First-principles data

According to rev-vdW-DF2, Cl3Hf in R-3 has a density of states at the Fermi level of 0.761 states/eV per atom and an energy relative to the P-31m structure of -0.13 meV/atom.
At the PBE level, CCaO3 in Pnma ((001) biaxial strain, ε = +2.4%) shows a volume of 13.1 Å³ per atom. In the lab, unstrained CCaO3 (Pnma) shows a volume of 11.35 Å³/atom (diffraction).
According to PBE, CdHgSeTe in R3m has a volume of 26.9 Å³ per atom.
According to SevenNet-l3i5 (machine-learned potential), TiO2(B) in C2/m (+3% biaxial strain in the (001) plane) has an energy relative to the unstrained cell of 19.79 meV/atom and a mean in-plane stress, positive in tension of 8.018 GPa.
According to PBEsol, SnGeSi10 in Cm (remark: doubtful: it includes the strain energy of another functional's geometry) has a formation energy of 0.05 eV per atom.
According to vdW-DF-cx, BaO6SrTi2 in Pmm2 (uniaxial strain ε = +1.5% along [100]) has an electron effective mass of 0.57 electron masses.
According to GFN1-xTB (tight binding), Sn2GeSi5 in Cmm2 has a bulk modulus of 71 GPa.
At the optB86b-vdW level, Re3SnC in Pm-3m shows a formation energy of 0.49 eV per atom.
At the r²SCAN level, IrO4Rh in Cmmm shows a density of states within about 0.2 eV of the Fermi level of 0.495 states/eV per atom.
According to r2SCAN+rVV10, SSeSn2 in Pmn21 (at 6 GPa) (remark: without LO-TO splitting) has a highest zone-center phonon of 271 cm⁻¹.
At the PBE level, Hf3O8Zr in P-42m (uniaxial strain ε = +1% along [001]) shows a theoretical smallest direct gap of 4.515 eV.
At the PW91 level, Ag2SnWS6 in R3 (remark: doubtful) shows a density of states within about 0.2 eV of the Fermi level of 0.274 states/eV per atom.
At the PET-MAD-S 1.6+D3(BJ) (machine-learned potential) level, defect chalcopyrite In2Se4Zn shows a volume of 26.7 Å³ per atom. Experiment gives it a volume of 26.60 Å³/atom (diffraction).
At the MACE-MPA-0+D3(BJ) (machine-learned potential) level, N2NbTa in Imm2 (remark: without LO-TO splitting) shows a highest zone-center phonon of 541 cm⁻¹.
At the MACE-MPA-0 (machine-learned potential) level, AsAuO6Sn2 in Pmm2 shows a lowest optical phonon at the zone centre (negative if imaginary) of -213.4 cm⁻¹.
At the PET-OMat-S (machine-learned potential) level, CdHgSe2 in P3m1 (uniaxial strain ε = +0.75% along [1-100]) shows an energy relative to the unstrained cell of 0.216 meV/atom and a uniaxial stress, positive in tension of 0.304 GPa.